DFT results

At the DFT-PBEsol level, HgCdS2 [P3m1, trigonal] (4 GPa) shows a volume of 23.7 Å³ per atom.
At the DFT-PBEsol level, RuNbSi [F-43m, cubic] shows an elastic Debye temperature of 359.1 K.
At the DFT-PBEsol level, zinc-blende InP [F-43m] (at 4 GPa) shows a bulk modulus of 85 GPa. Experimentally, InP (F-43m) at ambient pressure has a bulk modulus of 72.5 GPa.
At the DFT-PBE level, zinc-blende CdS shows a Poisson's ratio (Hill average) of 0.353, a longitudinal speed of sound in a polycrystal of 4.088 km/s, a transverse speed of sound in a polycrystal of 1.948 km/s and an elastic Debye temperature of 219.8 K. In the lab, CdS (P63mc) shows a transverse speed of sound of 1.8 km/s (300 K) and a Debye temperature of 215 K (from elastic constants, low-temperature limit, T = 0). In the lab, CdS (hexagonal, P63mc) shows a Poisson's ratio of 0.38 (293 K, polycrystal average from single-crystal data). In the lab, CdS (hexagonal, point group 6mm, P63mc) shows a longitudinal speed of sound of 4500 m/s (single crystal, extensional mode).
According to AM05, RuNbWTa [F-43m, cubic] has a density of states within about 0.2 eV of the Fermi level of 0.508 states/eV per atom and a mean Fermi velocity of 3.340 10⁵ m/s.
According to r2SCAN+D3(BJ), cubic K3Sb [Fm-3m, cubic] has a hole mass (harmonic mean over directions) of 0.611 m_e.
According to DFT-PBEsol, ScYN2 [P3m1, trigonal] (remark: without LO-TO splitting) has a top optical phonon of 547 cm⁻¹.
According to HSE06+D3(BJ), HgZnSe2 [P3m1, trigonal] (lattice fixed to that of CdHgSe2) has a calculated band gap of 0.52 eV.
At the GW (G0W0 from PBE) level, anti-La2O3-type Mg3Sb2 (1 GPa) shows a calculated band gap of 0.53 eV. Measurements on Mg3Sb2 (hexagonal, P-3m1) at ambient pressure find a band gap of 0.82 eV.
At the PET-MAD-S 1.6 (machine-learned potential) level, CaSe [P63/mmc, hexagonal] shows a mean lattice thermal conductivity at 300 K of 12.43 W/(m K), a lattice thermal conductivity across the c axis at 300 K of 8.805 W/(m K), a lattice thermal conductivity along the c axis at 300 K of 19.68 W/(m K) and a mean lattice thermal conductivity at 300 K with a single isotope of each element of 12.87 W/(m K).
At the BLYP level, GaCaN [P4/nmm, tetragonal] shows a volume of 17.1 Å³ per atom. Experimentally, GaCaN (P4/nmm) has a volume of 16.05 Å³/atom (diffraction).
According to PET-OMAD-S (machine-learned potential), Ir (2.5 GPa) has a volume of 13.9 Å³ per atom. When Ir (Fm-3m) at ambient pressure is measured, the volume is 14.15 Å³/atom (diffraction).
At the DFT-r2SCAN level, Mo shows a volume of 15.6 Å³ per atom. When it is measured, the volume is 15.57 Å³/atom (diffraction).
According to DFT-PBEsol, rock-salt LaAs (remark: doubtful) has a density of states within about 0.2 eV of the Fermi level of 0.113 states/eV per atom.
At the PET-OMAD-S (machine-learned potential) level, D022 NbAl3 [I4/mmm] (remark: without LO-TO splitting) shows a top optical phonon of 337 cm⁻¹.
According to DFT-PBEsol, wurtzite GeC [P63mc] has a hole mass (harmonic mean over directions) of 0.463 m_e.
According to DFT-r2SCAN, TaW2C3 [P-6m2, hexagonal] has a resistivity at 300 K of 27.9 μΩ cm.
According to DFT-PBEsol, Cu2PtRh [P4/mmm, tetragonal] has a volume of 12.9 Å³ per atom.
At the PBEsol+D3(BJ) level, B2AsSb [P-4m2, tetragonal] (8 GPa) shows a volume of 14.4 Å³ per atom.
At the PET-MAD-S 1.6 (machine-learned potential) level, D022 TiAl3 [I4/mmm] (+1.6% uniaxial strain along [001]) shows a volume of 15.8 Å³ per atom.
At the PET-OMat-S (machine-learned potential) level, Zn2CdSSe2 [I-4m2, tetragonal] shows a bulk modulus of 54 GPa.
According to HSE06@PBE, Au2S [Pn-3m, cubic] (ε_biax = +1% in the (001) plane) has a calculated smallest direct gap of 2.537 eV.
At the DFT-PBEsol level, TaKSe3 [Pm-3m, cubic] (remark: without LO-TO splitting) shows a top optical phonon of 223 cm⁻¹.
At the DFT-PBEsol level, Au2Cs [P6/mmm, hexagonal] shows a volume of 31.9 Å³ per atom.